Computed values

| Compound | Symmetry | System | Theory | Remark | Result | observed |
|---|---|---|---|---|---|---|
| tetragonal KLiTe | P4/nmm, tetragonal | - | WC | - | computed VBM–CBM gap 2.48 eV | - |
| orthorhombic ordered Ge0.5Si0.5O2 | Cmmm, orthorhombic | +1% axial strain in the [010] direction | GW (G₀W₀@PBEsol) | - | computed VBM–CBM gap 4.97 eV | - |
| ScLuO3 | P3m1 | - | GW (G₀W₀@PBE) | doubtful: the result may have an error that comes from the set-up or the analysis | computed VBM–CBM gap 4.38 eV | - |
| rhombohedral ordered PbS0.5Se0.5 | R3m, rhombohedral | - | PBE | - | hole effective mass (harmonic mean over directions) 0.625 mₑ | - |
| rhombohedral NaBiS2 | R-3m, rhombohedral | - | PBEsol | - | formation energy from the elements -0.78 eV atom⁻¹ | - |
| B2 AuZn | Pm-3m | +2% biaxial strain in the (001) plane, other dimensions held | PBE | - | lowest zone-center optical phonon frequency (negative if imaginary) 110.1 cm^-1 | - |
| L12 Ni3Mn | Pm-3m, cubic | - | PBEsol | - | net magnetic moment μ 1.15 μB/atom | saturation moment per atom = 1.02 μB (atomically ordered) |
| L11 NiCu | R-3m, rhombohedral | -1.5% axial strain in the [0001] direction | PBEsol | - | mean Fermi speed 3.457 10⁵ m/s; maximum atom-resolved spin moment 0.045 Bohr magnetons; energy difference ΔE with respect to the unstrained lattice 2.413 meV atom⁻¹; longitudinal stress in uniaxial tension (+) or compression (−) -4.652 GPa | - |
| rhombohedral CoNiO3 | R-3, rhombohedral | -4.5% biaxial (0001) strain at constant perpendicular cell length | PBEsol | - | net magnetic moment μ 0.20 μB/atom | - |
| orthorhombic GdLaRh2Hg4 | Cmcm, orthorhombic | - | PBE+U | - | atomic volume 23.2 Å³/atom | - |
| LaBiSc2O6 | P-3m1 | - | MACE-MPA-0 (machine-learned potential) | - | lowest zone-center optical phonon frequency (negative if imaginary) 37.79 cm^-1 | - |
| InAgO | Cmme | - | PBEsol | doubtful | cell length b 8.680 Å; length of lattice vector c 3.578 Å | - |
| hexagonal ordered W0.5Mo0.5Se2 | P-6m2, hexagonal | - | GW (G₀W₀@PBE) | doubtful | computed VBM–CBM gap 0.85 eV | W0.5Mo0.5Se2 (monolayer, P63/mmc): optical gap = 1.63 eV (monolayer, 12 K, photoluminescence) |
| monoclinic Y3In3AlGaN8 | Cm, monoclinic | -1.2% axial strain in the [001] direction | LDA | doubtful | m_e* 0.18 mₑ | - |
| cubic MoCu2Al | F-43m, cubic | - | PBE | - | formation energy from the elements 0.17 eV atom⁻¹ | - |
| paraelectric LiNbO3 | - | at p = 5 GPa | PBE | - | unit-cell parameter a 5.168 Å; length of lattice vector c 13.64 Å; calculated density 4.668 g/cm3; nearest-neighbor distance averaged over all atoms 1.948 Å; min. Nb–1NN distance 1.984 Å; largest Nb–ligand distance in the first coordination shell 1.984 Å | LiNbO3 (R-3c) at ambient pressure: a = 5.138, c = 13.499 Å (diffraction); LiNbO3 (point group 3m, R3c) at ambient pressure: density = 4.7 g/cm³ (single crystal) |